TiNi2Al3 in P-3m1, (10-10) surface, 9.7 Å film by r2SCAN+rVV10 → calculated VBM–CBM gap 0.00 eV
α-Ge, (111) slab, H-terminated 13.3 Å slab by HSE06 hybrid DFT → calculated VBM–CBM gap 0.91 eV
BiKS2 in P4/mmm, (110) slab, film 8.9 angstroms in thickness by GGA-PBE → calculated VBM–CBM gap 0.00 eV; vs expt.: BiKS2 (R-3m): optical gap 1.55 eV (at room temperature, by diffuse reflectance, on a powder)
Sr2CaF6 in P-3m1 by HSE06@PBE → calculated VBM–CBM gap 9.34 eV
Cd3MgO4 in Amm2 by HSE06 hybrid DFT → calculated VBM–CBM gap 1.58 eV
zincblende BP in F-43m by HSE06@PBE → calculated VBM–CBM gap 1.96 eV; vs expt.: band gap 2.0 eV (298 K)
AlSb in F-43m, (110) slab, film 13.1 angstroms in thickness by PW91 → calculated VBM–CBM gap 0.74 eV; vs expt.: bulk AlSb (zincblende, F-43m): band gap 1.6 eV (0 K)
PdPtSSe3 in P21 by rev-vdW-DF2 → calculated VBM–CBM gap 0.29 eV
Ag3PS4 in Pmn21, (100) slab, film 3.8 angstroms in thickness by HSE06@PBE → calculated VBM–CBM gap 2.95 eV; vs expt.: bulk Ag3PS4 (Pmn21): band gap 2.43 eV (powder, diffuse reflectance)
L10 PdNi in P4/mmm, (110) surface, 9.4 Å film by RPBE → calculated VBM–CBM gap 0.00 eV
3C-SiC in F-43m, (110) surface, 12.3 Å film, hydrogen-capped by HSE06@PBE → calculated VBM–CBM gap 2.75 eV; vs expt.: bulk SiC (3C, F-43m): band gap 2.4 eV (300 K)
CsH2Rb in R-3m, (11-20) slab, film 8.8 angstroms in thickness by WC → calculated VBM–CBM gap 2.21 eV
BN in P-6m2 by r2SCAN meta-GGA → calculated VBM–CBM gap 4.86 eV; vs expt.: optical gap 6.04 eV (deep-UV cryogenic micro-photoluminescence of the exciton)
Hf2Sn2Se3S5 in Cm by GGA-PBE → calculated VBM–CBM gap 0.00 eV
ilmenite-type LiNbO3 by GW (G₀W₀@PBE) → calculated VBM–CBM gap 5.74 eV; vs expt.: LiNbO3 (R3c): optical gap 3.78 eV (single crystal, indirect, non-reduced crystal, optical absorption)
InNaS2 in R-3m by r2SCAN+D4 → calculated VBM–CBM gap 2.32 eV; vs expt.: band gap 2.3 eV